Computed values

tetragonal Ge<sub>2</sub>Pd<sub>2</sub>Sr in I4/mmm | DFT (PBE) | formation energy from the elements -0.70 eV atom⁻¹
tetragonal PbScY in I4/mmm | DFT (PBEsol) | formation energy from the elements -0.51 eV atom⁻¹
cubic C<sub>4</sub>Ta<sub>3</sub>Ti in Pm-3m | DFT (PBEsol) | formation energy from the elements -0.79 eV atom⁻¹
trigonal CNNbV in P3m1 | RPBE (remark: doubtful: it includes the strain energy of another functional's geometry) | formation energy from the elements -0.52 eV atom⁻¹
cubic HfO<sub>6</sub>Pb<sub>2</sub>Ti in Fm-3m | DFT (PBE) | formation energy from the elements -2.44 eV atom⁻¹
rhombohedral CPb<sub>2</sub>Si in R3m | DFT (r2SCAN) (remark: doubtful: it includes the strain energy of another functional's geometry) | formation energy from the elements 0.80 eV atom⁻¹
monoclinic Au<sub>9</sub>InSn<sub>2</sub> in P2 | DFT (r2SCAN) | formation energy from the elements -0.04 eV atom⁻¹
ScTaO4 in P21 | MS2 (remark: doubtful: it includes the strain energy of another functional's geometry) | formation energy from the elements -3.33 eV atom⁻¹
tetragonal Ag<sub>3</sub>Au<sub>2</sub>Pd<sub>3</sub> in P4mm | DFT (LDA) | formation energy from the elements -0.08 eV atom⁻¹
Ge7Sn in Amm2 | MACE-MPA-0 (machine-learned potential) | formation energy from the elements 0.03 eV atom⁻¹
rhombohedral Al<sub>2</sub>Ga<sub>5</sub>O<sub>12</sub>Y in R3 | MACE-MPA-0 (machine-learned potential) | formation energy from the elements -2.44 eV atom⁻¹
hexagonal Co<sub>6</sub>MoW in P-6m2 | vdW-DF2 (remark: doubtful: it includes the strain energy of another functional's geometry) | formation energy from the elements 0.03 eV atom⁻¹
monoclinic Al<sub>3</sub>N<sub>6</sub>Sc<sub>2</sub>Y in Cm | DFT (r2SCAN) (remark: doubtful: it includes the strain energy of another functional's geometry) | formation energy from the elements -1.63 eV atom⁻¹
SnO2 in P6222 | rSCAN (remark: doubtful: it includes the strain energy of another functional's geometry) | formation energy from the elements -1.40 eV atom⁻¹ [lab value: SnO2 (P42/mnm): formation enthalpy = -138.7 kcal/mol (298 K, CO/CO2 equilibrium)]
monoclinic Ag<sub>4</sub>O<sub>4</sub>SnSr in C2 | r²SCAN+rVV10 (remark: doubtful: it includes the strain energy of another functional's geometry) | formation energy from the elements -1.00 eV atom⁻¹
trigonal MoReS<sub>3</sub>Se in P3m1 | r²SCAN+rVV10 (remark: doubtful: it includes the strain energy of another functional's geometry) | formation energy from the elements -0.64 eV atom⁻¹
cubic CGaSc<sub>3</sub> in Pm-3m | SCAN | formation energy from the elements -0.80 eV atom⁻¹
hexagonal GaSnY in P-62m | DFT (PBE) | formation energy from the elements -0.53 eV atom⁻¹
tetragonal lead titanate | DFT (r2SCAN) | formation energy from the elements -2.58 eV atom⁻¹ [lab value: formation enthalpy = -1191 kJ/mol (single crystal, 298 K, Knudsen effusion mass spectrometry with DSC heat capacities)]
quartz-type boron arsenate in P3<sub>1</sub>21 | SevenNet-0 (machine-learned potential) | formation energy from the elements -1.67 eV atom⁻¹
tetragonal Na<sub>2</sub>NbO<sub>6</sub>Ta in P4/mmm | DFT (PBE) | formation energy from the elements -2.59 eV atom⁻¹
tetragonal CdHgSe<sub>2</sub> in P4/mmm, initial space group Amm2 | DFT (PBEsol) | formation energy from the elements -0.30 eV atom⁻¹
trigonal BInN<sub>2</sub> in P3m1 | DFT (PBEsol) | formation energy from the elements 0.07 eV atom⁻¹
trigonal AlGa<sub>5</sub>N<sub>6</sub> in P3m1 | DFT (PBEsol) | formation energy from the elements -0.75 eV atom⁻¹
rhombohedral Cd<sub>3</sub>HgSe<sub>4</sub> in R-3m | AM05 (remark: doubtful: it includes the strain energy of another functional's geometry) | formation energy from the elements -0.35 eV atom⁻¹
α-quartz-type carbon dioxide | DFT (PBE) (remark: doubtful: it includes the strain energy of another functional's geometry) | formation energy from the elements -0.82 eV atom⁻¹
HfNbVSi6 in P2 | SevenNet-l3i5 (machine-learned potential) | formation energy from the elements -0.50 eV atom⁻¹
cubic Pb<sub>3</sub>Sr in Pm-3m | DFT (PBEsol) | formation energy from the elements -0.38 eV atom⁻¹
trigonal Al<sub>3</sub>AsN<sub>2</sub> in P3m1 | DFT (r2SCAN) (remark: doubtful: it includes the strain energy of another functional's geometry) | formation energy from the elements -0.89 eV atom⁻¹
WMoS4 in P-6m2 | DFT (LDA) (remark: doubtful: it includes the strain energy of another functional's geometry) | formation energy from the elements -1.06 eV atom⁻¹
Pd2FeNiO4 in C2/m | DFT (PBE) | formation energy from the elements -0.80 eV atom⁻¹
tetragonal CrO<sub>9</sub>Re<sub>2</sub> in P4/mmm | DFT (PBEsol) | formation energy from the elements -1.57 eV atom⁻¹